Formula & Symmetry & System & Theory & Remark & Result & experiment \\
\hline
VOBr & - & sheet, -0.75% biaxial strain in its plane & DFT (r2SCAN) & - & E$_{vac}$ − E$_{CBM}$ 5.29 eV & - \\
kappa-Al$_{2}$O$_{3}$ & - & (001) plane strained biaxially by +2%, remaining dimensions unchanged & DFT (PBEsol) & - & theoretical lowest direct bandgap 4.526 eV & unstrained Al2O3 (α, R-3c): band gap = 8.8 eV (300 K) \\
BiLiK$_{2}$Cl$_{6}$ & #123 & - & GW (G0W0 from PBE) & - & theoretical lowest direct bandgap 2.696 eV & - \\
Pb$_{3}$SeO$_{6}$ & #63 & same cell size and shape as Pb$_{3}$SO$_{6}$ & rVV10 & - & CBM effective mass 0.48 m0 & - \\
ZrS & P63/mmc & - & DFT (PBEsol) & doubtful & average Fermi velocity 3.614 10⁵ m/s & - \\
Ru$_{2}$GeSi & #4 & +1.5% (001) biaxial strain & PET-OMat-S (machine-learned potential) & - & E$_{strain}$ 4.036 meV atom⁻¹; ⟨σ$_{∥}$⟩ (tension positive) 3.102 GPa & - \\
CuCo$_{3}$WTa & #160 & - & DFT (r2SCAN) & - & mean density of states in a window of roughly ±0.2 eV centred on E$_{F}$ 1.244 states/eV per atom & - \\
PtCu5 & C2/m & - & PET-OMAD-S (machine-learned potential) & - & mean atomic volume 12.0 Å^3/atom & - \\
InNbCGe & R3m & on the lattice of GaNbCGe & DFT (LDA) & - & theoretical energy gap 0.00 eV & - \\
TaLaO$_{4}$ & #115 & - & DFT (PBEsol) & doubtful & CBM effective mass 0.83 m0 & - \\
LaBa$_{2}$SbO$_{6}$ & #148 & applied [1$\bar{1}$00]–[11$\bar{2}$0] shear of +1.5% & DFT (PBEsol) & doubtful & CBM effective mass 0.62 m0 & - \\
GeSnO$_{4}$ & #187 & - & HSE06@PBE & - & theoretical energy gap 4.02 eV & - \\
Mg2SiO4 & P63mc & - & DFT (PBE) & - & mass density 3.037 g cm⁻³; mean NN distance 1.718 Å; cell parameter a 5.542 Å; c 5.785 Å; minimum distance from Mg to any other atom 1.810 Å & Mg2SiO4 (phase not stated): density = 3.21 g/cm³ (orthorhombic) \\
Nb & Im-3m & at 6 GPa & EAM (force field) & - & mean atomic volume 17.5 Å^3/atom & Nb (Im-3m) at ambient pressure: volume = 18.07 Å³/atom (diffraction) \\
α-cristobalite GeO$_{2}$ & - & +1% uniaxial deformation along [110] & DFT (PBEsol) & without LO-TO splitting & highest phonon wavenumber at q = 0 (without LO–TO splitting) 908 1/cm & unstrained GeO2 (rutile-type, P42/mnm): highest zone-centre phonon = 873 cm⁻¹ (300 K, micro-Raman spectroscopy) \\
TiMg$_{2}$SiO$_{6}$ & #146 & +0.8% (10$\bar{1}$0) biaxial strain & DFT (r2SCAN) & - & mean atomic volume 9.6 Å^3/atom & - \\
ordered HfS$_{0.5}$Se$_{0.5}$Te & Cm & -3% biaxial strain in the (100) plane & DFT (LDA) & - & mean density of states in a window of roughly ±0.4 eV centred on E$_{F}$ 0.276 states/eV per atom & - \\
SrMgH4 & Cmc21 & at 2 GPa & DFT (PBE) & - & lowest optical-branch frequency at the BZ center (negative for an imaginary mode) 84.56 1/cm; orientationally averaged electronic relative permittivity ε$_{r}$,∞ 4.219 & - \\
Au4C2Ge & R3m & at 3 GPa & DFT (PBE) & doubtful & DOS at E$_{F}$ 0.396 states/eV per atom & - \\
1T-SnSSe & - & - & GW (G0W0 from PBE) & - & theoretical lowest direct bandgap 1.410 eV & - \\
Sn$_{3}$HfO$_{8}$ & #111 & pressure: 6 GPa & revPBE & doubtful & direction-averaged hole mass m$_{h}$ (harmonic mean) 1.445 m0 & - \\
MgPb$_{2}$SeTe$_{2}$ & #164 & - & PET-OMat-S (machine-learned potential) & without LO-TO splitting & highest phonon wavenumber at q = 0 (without LO–TO splitting) 202 1/cm & - \\
BiSbSeTe2 & - & sheet & DFT (LDA) & - & theoretical lowest direct bandgap 1.067 eV & - \\
galena (PbS) & Fm-3m & - & DFT (r2SCAN) & - & bulk modulus B 58 GPa & bulk modulus = 59.3 GPa (galena) \\